{"formula": "ScBiSbInO₆", "sg": "No. 146", "case": "P = 6 GPa", "xc": "DFT (PBEsol)", "theoretical smallest direct gap [eV]": 2.723}
{"formula": "SnS", "sg": "No. 62", "case": "+2.4% strain along the [001] axis, no transverse cell relaxation", "lab value": "unstrained SnS (Pnma): band gap 1.1 eV", "xc": "HSE06 hybrid DFT", "theoretical band gap [eV]": 1.1}
{"formula": "HfZrTiO6", "sg": "P3m1", "xc": "r2SCAN+D3(BJ)", "remark": "without LO-TO splitting", "top optical phonon [cm-1]": 596}
{"formula": "CaHfGeO₅", "sg": "No. 15", "case": "under biaxial strain of +3% in the (001) plane", "xc": "RS-DDH+SOC", "theoretical smallest direct gap [eV]": 6.348}
{"formula": "Ag3Co", "sg": "I4/mmm", "xc": "EAM (force field)", "remark": "not the ground state", "lowest optical phonon at the zone centre (negative if imaginary) [cm⁻¹]": 120.0}
{"formula": "Cu₂MnI₄", "sg": "No. 121", "xc": "DFT (PBEsol)", "net moment [μB/atom]": 0.0}
{"formula": "hexagonal close-packed Ti", "case": "+1.5% (101̄0) biaxial strain, out-of-plane dimension fixed", "lab value": "unstrained Ti (P63/mmc): plasma energy 2.52 eV (Drude fit by eye to infrared optical constants)", "xc": "r2SCAN meta-GGA", "density of states within about 0.2 eV of the Fermi level [states/eV per atom]": 0.975, "mean Fermi velocity [10⁵ m/s]": 3.000, "Drude plasma energy (mean over directions) [eV]": 3.776, "resistivity times mean free path, ρλ (mean over directions) [10⁻¹⁶ Ω m²]": 12.36, "energy relative to the unstrained cell [meV/atom]": 6.524, "mean in-plane stress, positive in tension [GPa]": 3.835}
{"formula": "Ta₃W₄Ru", "sg": "No. 25", "xc": "r2SCAN+rVV10", "remark": "doubtful: it includes the strain energy of another functional's geometry", "energy of formation [eV/atom]": 0.1}
{"formula": "ordered BaSe₀.₂₅Te₀.₇₅", "sg": "No. 47", "xc": "r2SCAN meta-GGA", "remark": "doubtful", "mean electron mass [m_e]": 0.39}
{"formula": "trigonal AgC₂N₃", "sg": "No. 152", "lab value": "AgC2N3 (Pnma): volume 14.53 Å³/atom (diffraction)", "xc": "r2SCAN meta-GGA", "remark": "doubtful: two programs disagree under PBEsol", "volume [Å³/atom]": 14}
{"formula": "ordered Zr₀.₅Ti₀.₅TaGe", "sg": "No. 107", "xc": "HSE06 hybrid DFT", "theoretical band gap [eV]": 0.0}
{"formula": "SiO₂", "sg": "No. 5", "case": "under biaxial strain of -2.4% in the (010) plane", "lab value": "unstrained SiO2 (P42/mnm): highest zone-centre phonon 966.2 cm⁻¹ (Raman)", "xc": "non-SCC DFTB (tight binding)", "remark": "without LO-TO splitting", "top optical phonon [cm-1]": 1190}